ReCo2B (space group Cmcm) was studied in a learned potential, on a structure that the potential relaxed and DFT didn't, where its volume of the MLFF-optimized structure without DFT optimization equals 9.96 Å3/atom, its formation energy from a machine-learning potential on its own relaxed structure without DFT relaxation equals -0.149 eV atom⁻¹ and its MLIP energy above competing phases (MLIP-relaxed structure, no DFT relaxation) equals 39 meV per atom.
Li3O (space group P-3m1) was studied in r²SCAN, where its density equals 1.51 g/cm3, its E_hull (compound itself excluded from the hull) equals 107 meV per atom, its atomization energy per atom equals 3.27 eV atom⁻¹ and its D(EF) equals 0.05 per eV per atom.
CdIn2SnAs4 (space group I-4) was studied in r2SCAN+rVV10, where its heat of formation equals -0.3 eV atom⁻¹.
Within anisotropic Eliashberg theory in r2SCAN, NiPtSi2 (space group P2_1/m) is found to have a r2SCAN superconducting critical temperature from the anisotropic Eliashberg equations of 0.6 K.
Sc5Co8Sn3 (space group Pm-3m) was studied in r²SCAN, where its density equals 7.20 g/cm3, its E_hull (compound itself excluded from the hull) equals 53 meV per atom, its atomization energy per atom equals 4.56 eV atom⁻¹ and its D(EF) equals 0.32 per eV per atom.
Within r²SCAN, the (10-11) Li2Ca2NdYF12 surface (space group P3) is found to have a surface energy γ of 0.8 J/m2.
Mn2VO4 (space group I4_1/amd) was studied in r2SCAN+U, where its mean atomic volume equals 11 Å3/atom.
the (001) ZrIr4Zn surface (space group P4/mmm) was studied in r²SCAN, where its work function Φ equals 4.4 eV.
MnAu2Sn3 (space group R-3c) was studied in r²SCAN, where its heat of formation equals -0.1 eV atom⁻¹.
Within r2SCAN+rVV10, GdNbSiN4 (space group Pna2_1) (remark: the magnetic order is undecided) is found to have a maximum local magnetic moment of 6.86 μB, a saturation magnetization of 0.00 T and a FM stabilisation energy against the most favourable competing order of -1 meV per magnetic atom.
Within r²SCAN, Nb2S (space group P4/nmm) is found to have a B0 of 76 GPa.
Within r²SCAN, the (001) surface of TiW4SiB2 (space group I4/mcm) is found to have a surface energy γ of 3.4 J/m2.
Within r2SCAN+U, Fe2MoO6 (space group R3m) is found to have a B0 of 98 GPa.
Within r²SCAN, Y2Co3Ru (space group R-3m) is found to have a magnetic moment per atom of 0.7 μB per atom.
Mn3PtB (space group Pm-3m) was studied in r²SCAN, where its modulus of rigidity equals 62 GPa and its Young's modulus equals 160 GPa.
AuSbO4 (space group P2_1/m) was studied in r²SCAN, where its calculated electronic band gap equals 1.4 eV.
SrPtAs2O5 (space group P2_1/c) was studied in r²SCAN, where its density equals 5.67 g/cm3, its E_hull (compound itself excluded from the hull) equals 45 meV per atom and its atomization energy per atom equals 4.76 eV atom⁻¹.
Within r2SCAN+U, Fe3OF7 (space group P2/m) is found to have a B0 of 113 GPa.
Within r2SCAN+rVV10, Hg2InSbTe2 (space group P3m1) is found to have a magnetic moment per atom of 0.0 μB per atom.
NiHfTe4 (space group P2_1/m) was studied in r2SCAN+rVV10, where its mean atomic volume equals 26 Å3/atom.
CuAl2SiTe6 (space group C2) was studied in PET-MAD, harmonic, on a structure that the potential relaxed and DFT didn't, where its lowest Γ-point optical phonon frequency from a machine-learned potential (negative if imaginary) equals 7 1/cm, its highest Γ-point phonon frequency without LO-TO splitting (machine-learning potential) equals 381 1/cm, its lowest phonon frequency at cell-doubling wavevectors from a machine-learning potential (negative if imaginary) equals 2 1/cm, its frequency of the most unstable phonon mode with a machine-learned interatomic potential (negative, or 0 if all modes are stable) equals 0 1/cm, its MLIP maximum phonon frequency equals 384 1/cm and its average phonon frequency from a machine-learning interatomic potential equals 159 1/cm.
In experiments on CuFeO2 (P63/mmc), the volume is 11.42 Å³/atom (diffraction). hexagonal CuFeO2 was studied in r2SCAN+U, where its mean atomic volume equals 11 Å3/atom.
Within r2SCAN+rVV10, Ag2Be2SnS5 (space group Cc) is found to have a density of 4.39 g/cm3, an E_hull (compound itself excluded from the hull) of 79 meV per atom and an atomization energy per atom of 3.91 eV atom⁻¹.
CoNiPt2 (space group P4/mmm) (double counting: fixed, kelvin: 600) was studied in PBEsol+DMFT at 600 K with a fixed double counting, where its relative DMFT spectral weight of the magnetic ions at the poorer gap edge (taken as 0 for no gap or a gap set by a wide band) equals 0.00 %.
Within r²SCAN, BeAl3B6O13(OH)3 (space group R3m) is found to have a modulus of rigidity of 163 GPa and a Young's modulus of 391 GPa.
Ti3Ta2N4 (space group P-3m1) was studied in r²SCAN, where its heat of formation equals -1.6 eV atom⁻¹.
Within r²SCAN, In3O5 (space group P3) is found to have a density of 6.87 g/cm3, an E_hull (compound itself excluded from the hull) of 105 meV per atom, an atomization energy per atom of 4.31 eV atom⁻¹ and a D(EF) of 0.06 per eV per atom.
Within r2SCAN+rVV10, Li2Y2Ge2Mo9O24 (space group P3m1) is found to have a calculated electronic band gap of 0.0 eV.
Within r²SCAN, Sr3IrO5 (space group Pcca) is found to have a maximum local magnetic moment of 0.33 μB, a saturation magnetization of 0.00 T and a FM stabilisation energy against the most favourable competing order of -6 meV per magnetic atom.
InAlSn3N4 (space group Pm) was studied in r2SCAN+rVV10, where its mean atomic volume equals 20 Å3/atom.
Within r2SCAN+U, Cu2Mn(PO4)2 (space group P-1) is found to have a B0 of 94 GPa.
PtGa2SiS6 (space group P2_1/c) was studied in r2SCAN+rVV10, where its mean atomic volume equals 23 Å3/atom.